First-principles data

crystal  space group  system  functional  calculated electronic band gap [eV]  measured
NaLaIn2I6  R3  -  DD-RSH-CAM  4.0  -
VSn₃O₈  Immm  -  HSEsol  3.0  -
ScInAl₂N₄  C2/m  -1% equibiaxial strain in (001)  r2SCAN  2.4  -
foordite (SnNb₂O₆)  -  -3% equibiaxial strain in (001)  optB86b-vdW  1.7  unstrained SnNb2O6 (C2/c): band gap = 2.3 eV
TiCuCoAl  F4̄3m  with the lattice vectors of TiIrCoAl  HSE06  0.0  -
GaBNAs  Amm2  with the lattice vectors of AlBNAs  sX-LDA  1.9  -
GeSi5  I-4m2  at 1 GPa  r2SCAN  0.7  -
In₃GaSbAs₃  Amm2  +3.6% equibiaxial strain in (100)  r2SCAN  0.0  -
YAgSn2S4  P2/m  +2% uniaxial strain along [001]  r2SCAN  0.9  -
LaNi₃Cu₂  P6/mmm  +2.4% equibiaxial strain in (0001)  r2SCAN+SOC  0.0  unstrained LaNi3Cu2 (Haucke compound, P6/mmm): band gap = 0 eV (a metal, no gap)
HfRuIrAl  F4̄3m  -  r2SCAN  0.2  -
MgCdGe₂P₄  I4̄  with the lattice vectors of MgCdSi₂P₄  HSE06  2.0  -
Cs₂LaLuS₄  P3̄m1  -  TM  2.2  -
Cd₂Zn₃O₅  Cm  -  GW (G0W0@HSE06)  1.8  Cd0.4Zn0.6O (alloy, wurtzite, P63mc): optical gap = 2.95 eV (direct, electrodeposited polycrystalline film, optical transmission)
K2AcSbSe4  P2/m  on the lattice of K2AcSbTe4  HSE06  1.5  -
LaPdGaSn  R3m  with the lattice vectors of LaPdGaAl  r2SCAN  0.0  -
V4WRu  Cmmm  -  HSEsol  0.0  -
TaWIr₆  P4/mmm  -  r2SCAN  0.0  -
PbCl₄  I4̄2m  -  HSE06+D3  3.5  -
BiAlO3  P4mm  at 20 GPa  HSE06  3.0  -
In₃GaSe₂S₂  R3m  uniaxial strain ∥ [112̄0]: +3%, transverse dimensions constant  DD-RSH-CAM+SOC  1.5  -
LaCS  C2/m  -  RS-DDH+SOC  2.8  -
wurtzite GaN  P63mc  +4.5% shear strain between [1-100] and [11-20]  HSE06  3.1  unstrained GaN (P63mc): band gap = 3.39 eV (300 K)
Ta₆GaSb  Pm3̄  -  HISS  0.0  -
Rb₂HOBr  P2₁/m  uniaxial strain ∥ [001]: +1%, transverse dimensions constant  DSH  7.5  -
SiS₂  P4₂/nmc  with the lattice vectors of GeS₂  DD-PBE0  2.9  -
Be2ZnCdS4  Pc  -  WC  2.8  -
Ag₂CdGeTe₄  I4̄2m  -  HSE06  0.6  -
GaAl₃PAs₃  R3m  -  HLE17  1.7  -
Y₄Sn₂N  I4/mmm  -  HISS  0.0  -
TiGeO₄  F4̄3m  -  PBEsol+DMFT  5.9  -
TiNiAs  P63/mmc  on the lattice of HfNiAs  HSE12s  0.0  -